Simulation summary

Within RPA@r2SCAN, AgPdAl2 in Fm-3m, cubic is found to have a formation energy of -0.43 eV atom⁻¹.
Within HSE06+D3(BJ), Sn3S4Se2 in C2/m, monoclinic (remark: doubtful) is found to have an electron band mass of 0.35 m_0.
BaZnGaSi2 in I-4m2, tetragonal was studied in PET-MAD-S 1.6 (machine-learned potential), where its atomic volume equals 20.7 Å^3/atom.
Within AM05, Al4PAsSb2 in P3m1, trigonal is found to have an atomic volume of 25.4 Å^3/atom.
Within DFT-PBEsol, La3Zn2Ga in Cmmm (remark: without LO-TO splitting) is found to have a highest optical phonon frequency at Γ of 150 1/cm.
Within vdW-DF3-opt1, Ba3As2Sb in P-62m, hexagonal is found to have a formation energy of -1.09 eV atom⁻¹.
Within DFT (r2SCAN), VNi3 in Fmmm, orthorhombic is found to have a density of states N(E) averaged over approximately E_F ± 0.4 eV of 0.765 states/eV per atom and a highest Γ-point phonon frequency of the simulation cell of 298.0 1/cm.
Within DFT-PBEsol, Co2SbAsS2 in P21 (remark: without LO-TO splitting) is found to have a highest optical phonon frequency at Γ of 387 1/cm.
Within rev-vdW-DF2, Sn2GeSi in C2 is found to have a formation energy of 0.07 eV atom⁻¹.
Within DFT (r2SCAN), LaNbSe4 in P2/c, monoclinic is found to have an electron band mass of 1.11 m_0.
Within DFT-PBEsol, InAlBP3 in Pmn21, orthorhombic is found to have a B_0 of 91 GPa.
Within HISS, MoRuNiAl in F-43m is found to have a calculated energy band gap of 0.00 eV.
Within DFT (r2SCAN), Mg3Zn2Te5 in I-4m2 (+0.75% uniaxial strain along [001]) is found to have a calculated direct gap E_g,dir of 2.230 eV.
Hf3ZrTi2Au3Cu3 in Cmm2, orthorhombic (ε_[001] = +1.2%, uniaxial) was studied in DFT-PBEsol, where its softest optical mode frequency at q = 0 (negative if unstable) equals 53.10 1/cm.
Within PBEsol+D3(BJ), CaCdSe2 in R-3m, rhombohedral is found to have a formation energy of -1.25 eV atom⁻¹.
Within hybrid DFT (HSE06), Na3TaSe4 in I-42m, tetragonal (pressure: 1.5 GPa) is found to have a calculated energy band gap of 3.13 eV.
BaBeSnO4 in Cm, monoclinic was studied in HLE17, where its electron band mass equals 0.62 m_0.
Mg2Ga in P4/nmm, tetragonal was studied in vdW-DF3-opt2, where its atomic volume equals 20.6 Å^3/atom. In the lab, Mg2Ga (P-62c) shows a volume of 20.15 Å³/atom (diffraction).
Within DFT (r2SCAN), MoAu3 in P63/mmc (on the lattice of MoIr3) is found to have an electron-phonon resistivity at 300 K of 37.6 uOhm cm.
Within DSH, AlInSSe2 in Cc, monoclinic is found to have a calculated energy band gap of 3.13 eV.
La6Cu3Ni in Amm2, orthorhombic (ε_[010] = +0.5%, uniaxial) was studied in AM05 (remark: doubtful), where its density of states N(E) averaged over approximately E_F ± 0.2 eV equals 1.098 states/eV per atom.
Within MACE-MPA-0+D3(BJ) (machine-learned potential), Sc2GeSe4 in R-3m, rhombohedral (remark: without LO-TO splitting) is found to have a highest optical phonon frequency at Γ of 283 1/cm.
Within DFT (r2SCAN), YCuAs in P63/mmc is found to have an atomic volume of 18.9 Å^3/atom.
Within r2SCAN+rVV10, ZrSn2S2Se4 in P3m1, trigonal is found to have a calculated density of 5.246 g/cm³, an average distance from each atom to its closest neighbor of 2.660 Å, a lattice parameter along the a axis of 3.760 Å, a lattice parameter c of 18.32 Å and a mean distance d_avg of the 6 nearest atoms from the Zr site of 2.686 Å.